Fe-Pt-Al compound Fe10Pt17Al3 (P2/m, #10) by DFT (r2SCAN) => E(lowest non-FM order) − E(FM) 39 meV per magnetic atom
barium bismuth zinc oxide Ba2BiZnO6 (Fm-3m, #225) by DFT (r2SCAN) => bulk modulus B_0 109 GPa
GeO4Zr(100) surface (I4_1/amd, #141) by DFT (r2SCAN) => surface energy γ 0.97 J m-2
chromium selenide Cr8Se13 (C2/m, #12) by DFT (r2SCAN) => magnetization M 1.10 μB per atom
lithium yttrium bismuth telluride Li2YBiTe (R-3m, #166) by r2SCAN+D4 => calculated band gap 1.38 eV
CsLi2O4SiTl (Ima2, #46) by DFT-PBEsol => bulk modulus B_0 50 GPa
ordered MgTe0.2Se0.6S0.2 (P3m1, #156) by DFT (r2SCAN) => r2SCAN high-frequency relative permittivity 6.00
gadolinium indium selenide GdIn7Se20 (P1, #1), (10-1) surface by r2SCAN+rVV10 => surface energy γ 0.14 J m-2
Bi6FeGe4Te18Tl (P-3m1, #164) by r2SCAN+rVV10 => magnetization M 0.00 μB per atom
Zr-In-Ga-Sn compound Zr5In7Ga5Sn3 (Cccm, #66) by DFT (r2SCAN) => bulk modulus B_0 93 GPa
TiVC2 (R-3m) by DFT (r2SCAN) => E_f -0.77 eV/atom
GeMoSb(001) surface (P4/nmm, #129) by the study of adsorption in BEEF-vdW (on RPBE's structures) => BEEF-vdW ensemble uncertainty in the H adsorption energy 0.06 eV, BEEF-vdW ensemble standard deviation of the CH3 adsorption energy 0.13 eV, BEEF-vdW ensemble spread of the difference between the H* and CH3* binding energies 0.09 eV
cesium gold hydride Cs2AuH2 (I4/mmm, #139) by r2SCAN+rVV10 => volume 36.4 Å^3/atom
La-Ti-Pd-Sn compound La12TiPd12Sn11 (Amm2, #38), interstitial H atom by DFT (r2SCAN) => binding energy E_b of one inserted H atom 0.94 eV, relaxation volume of one H interstitial 1.9 Å3, change in the cell's net magnetic moment due to a single hydrogen interstitial 0.84 μ_B
Ru-Zn-Al compound Ru5ZnAl7 (Cmmm, #65), (010) surface by DFT (r2SCAN) => surface energy γ 1.42 J m-2
Ba6Bi3CaKTe3 (R3, #146) by hybrid DFT (HSE06) => calculated band gap 1.69 eV
Be4HgPo4Te (I-4, #82) by hybrid DFT (HSE06) => calculated minimum direct energy gap 1.84 eV, calculated band gap including spin-orbit coupling 1.07 eV
sodium molybdenum selenide Na2Mo3Se4 (P-1, #2) by DFT (r2SCAN) => bulk modulus B_0 40 GPa
Zr-Ga compound ZrGa3 (Pm-3m, #221) by revTPSS => density 7.44 g/cc, D(E_F) 0.38 per eV per atom
zirconium oxide ZrO2 (I4_1/amd, #141) by a learned potential, on a structure that the potential relaxed and DFT didn't => MLIP-relaxed volume (no DFT relaxation) 14.17 Å^3/atom, MLIP formation energy (MLIP-relaxed structure, no DFT relaxation) -3.742 eV/atom, ML-potential decomposition energy (negative if stable, structure relaxed by the potential and not by DFT) 66 meV atom⁻¹; vs measured: ZrO2 (P21/c): volume 11.70 Å³/atom (diffraction); ZrO2 (baddeleyite, P21/c): formation enthalpy -258.2 kcal/mol, or -3.732 eV/atom
CsAuTeS2 (C2/m) by r2SCAN+rVV10 => E_f -0.57 eV/atom
AlCaNaO6Te (P2_1, #4) by r2SCAN+rVV10 => modulus of rigidity (G) 104 GPa, tensile modulus 259 GPa
ordered Hf0.5Ti0.5O2 (I4_1md, #109), interstitial H atom by the study of a defect (r2SCAN, against HSE06's band edges, with one trapped carrier's self-interaction removed) => mid-gap defect formation energy in the most favourable chemical-potential limit -0.03 eV
Co-Ni-Pt compound Co3Ni2Pt (C2/m, #12) by DFT (r2SCAN) => bulk modulus B_0 222 GPa
Co2GeSe (Pmn21), (101) surface by DFT (r2SCAN) (remark: on the Ge side of (101), next to Co) => H2 dissociation barrier relative to the adsorbed molecule at the r2SCAN level 0.21 eV, r2SCAN transition-state energy for H2 dissociation 0.08 eV, r2SCAN dissociative adsorption energy of H2 (adjacent fragments) 0.08 eV
Ba2Y3Te6 (C2/m), neutral Te vacancy, Te-rich by r2SCAN+rVV10 => ΔE_f 4.51 eV
Na-Pt-Cu-Sn compound Na2PtCuSn2 (P3m1, #156) by DFT (r2SCAN) => density 7.52 g/cc, E_compound − E_competing phases 121 meV atom⁻¹, crystal binding energy relative to isolated atoms 3.28 eV/atom, D(E_F) 0.34 per eV per atom
lanthanum silicide LaSi (Cmcm, #63), (010) surface by DFT-PBEsol => surface energy γ 0.72 J m-2
AlB31N32 (P-43m, #215) by DFT (r2SCAN) => bulk modulus B_0 381 GPa
scandium nickel silicide Sc3Ni6Si2 (Im-3m, #229), (310) surface, non-spin-polarized by DFT (r2SCAN) => surface energy γ 2.16 J m-2
Ta-Os-Hg compound Ta2OsHg (P4/nmm, #129) by DFT (r2SCAN) => magnetization M 0.00 μB per atom
AlBa2BiS4Se (Pnma, #62) by hybrid DFT (HSE06) => calculated minimum direct energy gap 3.20 eV, calculated band gap including spin-orbit coupling 2.69 eV